Task: estimate the GGA-PBEsol result for Ce2LaO3 in P-3m1.
Answer: lattice constant a 3.512 Å and lattice constant c 8.641 Å

Q: What does GGA-PBEsol give for monoclinic ordered TiSi₀.₈₇₅Ge₀.₁₂₅ in C2/m?
A: The lattice constant a is 8.305 Å, the lattice constant b is 7.242 Å and the lattice constant c is 8.660 Å.

Task: estimate the GGA-PBEsol result for a substitutional cadmium impurity at the indium site (Cd_In) in InN (sublattice concentration 1/18).
Answer: lattice constant a 3.532 Å, lattice constant c 5.715 Å, mean distance from the doped site to its 4 nearest neighbours 2.231 Å and change in volume per atom 0.237 %

Q: What does r2SCAN meta-GGA give for a substitutional niobium impurity at the aluminum site (Nb_Al) in L21 TiAlRu₂ (dopant: Nb, 12.5%)?
A: The lattice constant a is 6.078 Å, the mean distance from the doped site to its 8 nearest neighbours is 2.632 Å and the change in volume per atom is 1.040 %.

Q: What does GGA-PBE give for Cd substituting for In (site 2 of 5) in In5AlP6 in Pm (1 in 10)?
A: The lattice constant a is 7.176 Å, the lattice constant b is 4.143 Å, the lattice constant c is 10.23 Å, the mean distance from the doped site to its 4 nearest neighbours is 2.560 Å and the change in volume per atom is -0.231 %.

Task: estimate the GGA-PBE result for trigonal ordered HgS₀.₅Se₀.₅ in P3m1.
Answer: lattice constant a 4.337 Å and lattice constant c 7.104 Å

Q: What does GGA-PBE give for FeB-type HfSi?
A: The lattice constant a is 6.909 Å, the lattice constant b is 3.799 Å, the lattice constant c is 5.253 Å, the density is 9.951 g/cm³, the mean distance to the nearest neighbour is 2.594 Å and the shortest distance between two atoms is 2.476 Å.
In experiments on HfSi (Pnma), a = 6.889, b = 3.772, c = 5.223 Å (diffraction, on the paper's own axes) and the density is 10.27 g/cm³ (FeB type).

Q: What does GGA-PBEsol give for a (101̄0)-oriented film of NiTe (approximately 10 Å thick)?
A: The lattice constant a is 3.963 Å, the lattice constant b is 5.175 Å, the mean distance to the nearest neighbour is 2.564 Å and the height between the outermost atoms is 8.992 Å.

Task: estimate the r2SCAN meta-GGA result for a substitutional nitrogen impurity at the oxygen site (N_O) (site 6 of 8) in monoclinic W₂TiMoO₈ in Cm (dopant: N, 4.17%).
Answer: lattice constant a 9.683 Å, lattice constant b 3.958 Å, lattice constant c 7.806 Å, mean distance from the doped site to its 3 nearest neighbours 1.933 Å and change in volume per atom 0.720 %

Q: What does GGA-PBE give for orthorhombic MnP?
A: The lattice constant a is 5.189 Å, the lattice constant b is 3.159 Å, the lattice constant c is 5.843 Å, the density is 5.957 g/cm³, the mean distance to the nearest neighbour is 2.262 Å and the shortest distance between two atoms is 2.262 Å.
Experimentally, it has a = 5.916 Å (orthorhombic, distorted NiAs type (Pbnm setting), single crystal, Pbnm setting, on the paper's own axes) and a density of 5.776 g/cm³ (X-ray).

Q: What does r2SCAN meta-GGA give for Mn substituting for Co (site 2 of 3) in Li4Co3OF8 in Cm (1 in 9)?
A: The lattice constant a is 9.564 Å, the lattice constant b is 2.807 Å, the lattice constant c is 11.37 Å, the mean distance from the doped site to its 6 nearest neighbours is 2.026 Å and the change in volume per atom is 0.022 %.

Task: estimate the rev-vdW-DF2 result for rhombohedral PbBi₂Se₄ in R3̄m.
Answer: lattice constant a 4.219 Å, lattice constant c 39.59 Å, density 7.681 g/cm³, mean distance to the nearest neighbour 2.959 Å and mean spacing of the layers 13.20 Å
Measurements on it find a = 4.16, c = 39.2 Å (electron diffraction).